First-principles data

formula	symmetry	system	method	result	measured
Ru<sub>4</sub>AuGa<sub>5</sub>	P4/mmm	-	PBEsol	electronic DOS in a window of about ±0.2 eV centered on the Fermi energy 0.570 states/eV per atom; shear modulus (VRH average) 67.15 GPa; Hill-averaged Young's modulus 181.1 GPa; elastic tensor component C<sub>11</sub> 292.0 GPa; elastic tensor component C<sub>12</sub> 163.2 GPa; elastic tensor component C<sub>13</sub> 148.7 GPa	-
Fe4ZnGa3	R-3m	-	HISS	theoretical band gap 0.0 eV	-
chalcopyrite CdSiAs<sub>2</sub>	-	+2% uniaxial strain along [001], other dimensions held	HSE06	theoretical band gap 1.4 eV	unstrained CdSiAs2 (I-42d): band gap = 1.6 eV
Rb<sub>2</sub>LiAuH<sub>6</sub>	I4/mmm	+1% uniaxial strain along [100], other dimensions held	HSE06	theoretical band gap 3.6 eV	-
Pb<sub>3</sub>MgSe<sub>4</sub>	R-3m	+0.75% uniaxial strain along [1-100]	PET-OMAD-S (machine-learned potential)	ΔE vs. the undeformed cell 0.216 meV per atom; axial stress under uniaxial loading (tensile positive) 0.341 GPa	-
Ir2CoNiSi2	P3m1	-	r2SCAN	electronic DOS in a window of about ±0.4 eV centered on the Fermi energy 0.529 states/eV per atom	-
Pb3Zn5S8	P3m1	-	PBEsol	mean atomic volume 24 Å3/atom	-
Mn5FePt2Ni8	P-1	-3% biaxial strain in the (001) plane, other dimensions held	r2SCAN	net spin moment 1.8 μB/atom	-